Calculated properties

According to DFT (PBEsol), the (010) surface of TaNb2WO8 [Cmm2] (3.5 Å film) has a workfunction of 5.17 eV. At the vdW-DF-cx level, a sheet of HfSnS3Se [Cm] (2 layers) (remark: doubtful) shows a CBM depth below vacuum of 6.21 eV. According to PBE+D3(BJ), a two-dimensional (2D) nanosheet of BiSbTe3 [R3m] (layer number N = 1) has an ionization energy of 5.05 eV. Experimentally, Ni3Fe (Pm-3m) has an ordered moment of 2.97 μB (for Fe, neutron diffraction). At the DFT-LDA level, L12 Ni3Fe [Pm-3m] shows a spin polarisation in the vicinity of the Fermi level of -51.84 % and a max. atomic spin moment ms of 2.707 Bohr magnetons. At the MACE-MPA-0 (machine-learned potential) level, a neutral O interstitial in ordered Sn0.75Ge0.25O2 [Immm] (relative to the pure elements, supercell of 24 atoms) shows an E_f of 2.31 eV. At the r2SCAN meta-GGA level, a neutral S vacancy (site 2 of 4) in a sheet of HfZr2TaS8 (24-atom cell, from the pure elements) shows an E_f of 3.33 eV. According to DFT (PBE), a neutral La vacancy in LaPdGa3 [I-4m2] (25-atom cell) has a D(E) averaged from about 0.4 eV below to about 0.4 eV above EF of 0.458 states/eV per atom. At the DFT (PBE) level, CeAgCuGe2 [I-4m2] shows a lowest ω_opt(Γ) (< 0 if imaginary) of 44.28 cm-1. At the DFT-LDA level, a two-dimensional (2D) nanosheet of HfSSe [C2/m] (2 layers thick) shows an effective mass of electrons of 0.29 m_e. At the MS2 level, a Zn atom occupying an Al lattice site (next to 8 Al, 3 Mo and 1 Ti) in TiMoAl6 [C2/m] (site fraction 1/18) (remark: doubtful: it includes the strain energy of another functional's geometry) shows a ΔE_sub of 0.19 eV. According to DFT-LDA, an As atom occupying a Si lattice site in Ge2Si [P2_1/m] (site fraction 1/8) (remark: doubtful) has a ΔE_sub of 0.38 eV. In the lab, Fe0.5Ni0.5 (alloy, Fm-3m) shows an ordered moment of 2.54 μB (single crystal, for Fe, 300 K, disordered, neutron scattering). According to r2SCAN meta-GGA, NiFe [P-6m2] has a D(E) averaged from about 0.2 eV below to about 0.2 eV above EF of 0.699 states/eV per atom, a ⟨vF⟩ of 3.871 10⁵ m/s, a spin polarisation in the vicinity of the Fermi level of -62.64 % and a max. atomic spin moment ms of 2.728 Bohr magnetons. At the PBE+D3(BJ) level, a sheet of WPBr [R3m] (2 layers) shows a ⟨dNN⟩ of 2.503 Å, a z_max − z_min of the atomic positions of 9.675 Å and an avg. interlayer spacing of 6.233 Å. According to PBE0@PBE, Si2CN4(1 0 0) [Aea2] (film 8.3 angstroms in thickness) has a theoretical minimum direct band gap of 5.860 eV. According to DFT-LDA, Ta5NbN6(10-10) [P-62m] (film 9.0 angstroms in thickness) has a workfunction of 4.75 eV. According to DFT (PBE), the (001) surface of AgCuSn [I4/mmm] (19.2 Å film) has a D(E) averaged from about 0.2 eV below to about 0.2 eV above EF of 0.331 states/eV per atom. At the DFT (PBEsol) level, a Sn atom occupying an In lattice site in ordered In0.5Al1.5O3 [R3] (site fraction 1/4) shows a theoretical largest energy gap near the Fermi level of 2.769 eV and a theoretical energy gap between occupied and unoccupied states of 0.000 eV. At the DFT (PBEsol) level, the (100) surface of ZrTiO4 [I-4m2] (3.9 Å film) shows an ionization energy of 7.21 eV. At the DFT (PBE) level, N substituting for C (next to 6 Nb) in Nb3VC2 [P3m1] (12.5% N) shows an a-axis length of 3.090 Å, a lattice constant c of 9.696 Å, an average distance from the dopant site to its 6 nearest neighbors of 2.177 Å and a lattice volume change on a per-atom basis of -0.343 %. According to r2SCAN meta-GGA, the (0 1 0) face of lautite (CuAsS) [Pnma] (film 3.8 angstroms in thickness) has a ⟨dNN⟩ of 2.207 Å, a vertical distance between the film's topmost and bottommost nuclei of 2.077 Å and a minimum nearest-neighbour distance of 2.190 Å. At the DFT (PBEsol) level, the (100) surface of WP2 [C2/m] (3.7 Å film) (remark: doubtful) shows a D(E) averaged from about 0.2 eV below to about 0.2 eV above EF of 0.395 states/eV per atom. According to r²SCANh, the (010) surface of TlVO3 [Pbcm] (5.5 Å film) has an ionization energy of 7.97 eV. According to DFT (PBE), the (010) surface of Hg3Se2Te [Imm2] (20.4 Å film) has a ⟨dNN⟩ of 2.708 Å, a vertical distance between the film's topmost and bottommost nuclei of 18.55 Å and a minimum nearest-neighbour distance of 2.657 Å. According to PBE0+D3(BJ)-ATM, the (11-20) surface of ScCdInO4 [R3m] (8.5 Å film) has a CBM depth below vacuum of 2.83 eV. At the DFT (PBEsol) level, HfTi2SiO8 [Pm] shows an average distance between Ti and its 6 nearest neighbours of 1.958 Å. According to DFT (PBEsol), ordered In0.2Ga0.4Al0.4As [R3m] (remark: without LO-TO splitting) has an ω_max(Γ) of 366 cm-1. According to LDA (VWN), B1 aluminum arsenide(0 0 1) (film 15.8 angstroms in thickness) (remark: doubtful: it includes the strain energy of another functional's geometry) has a specific surface energy of 0.61 J/m². According to PBE+D3(BJ), a two-dimensional (2D) nanosheet of SnSSe [P2_1/m] (2 layers thick) has a CBM depth below vacuum of 5.22 eV. At the DFT (PBE) level, the (11-20) surface of MgZnO2 [P3m1] (9.8 Å film) shows an ionization energy of 5.69 eV. At the SevenNet-l3i5 (machine-learned potential) level, ordered Cd0.25Hg0.5Zn0.25S [Amm2] shows a K0 of 53 GPa. According to PBE0@PBE, ordered In0.5Ga0.25Al0.25As0.75P0.25(0 1 0) [Cm] (film 4.1 angstroms in thickness) has a theoretical energy gap of 3.01 eV. At the vdW-DF-C09 level, ordered GaTe0.25Se0.25S0.5 [P3m1] shows a theoretical largest energy gap near the Fermi level of 0.377 eV and a theoretical energy gap between occupied and unoccupied states of 0.377 eV.